DFT results

orthorhombic Rb$_2$CuI$_3$ (Pnma, no. 62) | r2SCAN | bulk modulus K 14 GPa
trigonal WAl$_{12}$ (P3, no. 143) | r2SCAN | bulk modulus K 111 GPa
monoclinic SbO(PO$_4$) (C2/c, no. 15) | r²SCAN+rVV10 | density ρ 4.49 g cm⁻³ | energy above the lowest-energy combination of other phases -104 meV/atom | atomization energy per atom 4.90 eV/atom
TiTaW2 (Fm-3m) | r2SCAN | bulk modulus K 224 GPa
Ag2Ta2O7 (Fd-3m) | r2SCAN | formation enthalpy -1.97 eV/atom
orthorhombic SnO$_2$ (Pbca, no. 61) | HSE06 | calculated direct band gap 3.16 eV | density ρ 6.64 g cm⁻³ | energy above the lowest-energy combination of other phases 55 meV/atom [observed: SnO2 (cassiterite, P42/mnm): density 6.99 g/cm³ (gem-quality mineral); SnO2 (tetragonal, P42/mnm): band gap 3.6 eV]
rhombohedral Hf$_3$Hg$_2$N$_2$ (R$\bar{3}$m, no. 166) | r2SCAN | net magnetic moment μ 0.00 μ_B/atom
orthorhombic TaNiAs$_2$ (Pnma, no. 62) | r2SCAN | volume per atom 16.1 Å^3/atom
hexagonal CaIr (P6$_3$/mmc, no. 194) | r2SCAN | volume per atom 24.2 Å^3/atom
rhombohedral MgAl$_2$Se$_4$ (R$\bar{3}$m, no. 166) | r²SCANh | calculated VBM–CBM gap 2.29 eV
orthorhombic CuAlSeS (I2$_1$2$_1$2$_1$, no. 24) | HSE06 | hole Fermi surface complexity factor (HSE06) 1.0 | HSE06 hole effective mass along the lightest direction 1.00 mₑ | HSE06 hole effective mass along the heaviest direction 1.35 mₑ | HSE06 minimum direct VB1–VB2 splitting near the VBM 0.06 eV | assured valence-band Fermi surface complexity factor N$_v$*K* from HSE06 1.0 | assured hole density-of-states effective mass (HSE06) 1.23 mₑ
Zr3GeO8 (P-43m) | r2SCAN | density ρ 6.05 g cm⁻³ | energy above the lowest-energy combination of other phases -3 meV/atom | atomization energy per atom 6.89 eV/atom
Ba3Ag2O5 (Pbca) | HSE06 | calculated direct band gap 1.68 eV
orthorhombic RbGdZnSe$_3$ (Cmcm, no. 63) | an estimate of Ce³⁺'s light (r²SCAN+U ΔSCF and a learned potential's force constants, scaled to measurement) | estimated Ce³⁺ 5d→4f emission energy 2.48 eV
monoclinic SrAgTiTaO$_6$ (P2$_1$, no. 4), nonmagnetic calculation | r2SCAN | formation enthalpy -2.84 eV/atom
trigonal TlSbO$_3$ (P$\bar{3}$1c, no. 163) | r²SCAN+rVV10 | formation enthalpy -1.43 eV/atom
alpha-AlO(OH) | HSE06 | calculated direct band gap 7.74 eV
hexagonal Zr$_2$Ga (P6$_3$/mmc, no. 194), (10$\bar{1}$0) surface plane | r2SCAN | E$_{surf}$ 1.86 J/m^2
monoclinic ThZrO$_4$ (P2/c, no. 13) | HSE06 | calculated VBM–CBM gap 6.00 eV
marcasite-type RuN$_2$ | r2SCAN | bulk modulus K 311 GPa [observed: bulk modulus 330 GPa (equation of state)]
Y2ThSiON4 (I4/mcm) | HSEsol | calculated VBM–CBM gap 3.07 eV
orthorhombic WMoS$_4$ (Pnma, no. 62) | r²SCAN+rVV10 | formation enthalpy -0.96 eV/atom
monoclinic TiWSiO$_7$ (P2$_1$, no. 4) | r2SCAN | bulk modulus K 53 GPa
Cs4AuI3 (P4/mmm) | r²SCAN+rVV10, without spin-orbit coupling, averaged at 300 K, over all directions | average effective mass of holes 1.66 mₑ
orthorhombic HgZn$_2$O$_3$ (Fdd2, no. 43) | HSE06 | calculated VBM–CBM gap 0.89 eV
cubic Fe$_2$TiSi (Fm$\bar{3}$m, no. 225), elements: Fe and Ti | r2SCAN | minimum Fe/Ti site-exchange energy 3.19 eV
Sm2HfN3 (C2/c), (131) surface | r2SCAN (remark: on (131), with the saddle 0.49 eV below the gas) | activation barrier E$_a$ for dissociative adsorption of NH$_3$(g) calculated with the r2SCAN functional 0.00 eV
hexagonal La$_2$CuGa$_3$ (P$\bar{6}$m2, no. 187) | r2SCAN | net magnetic moment μ 0.00 μ_B/atom
hexagonal Ru$_3$Pt (P$\bar{6}$m2, no. 187) | r2SCAN | modulus of rigidity (G) 148 GPa | modulus of elasticity 384 GPa
trigonal LaCdAsSe (P3m1, no. 156), (11$\bar{2}$0) surface plane | r²SCAN+rVV10 | E$_{surf}$ 0.79 J/m^2
monoclinic In$_2$Se$_7$ (P2$_1$/c, no. 14) | r²SCAN+D4 | modulus of rigidity (G) 8 GPa | modulus of elasticity 20 GPa
rhombohedral Mg$_2$Cu$_3$Ga (R$\bar{3}$m, no. 166) | r2SCAN | modulus of rigidity (G) 63 GPa | modulus of elasticity 156 GPa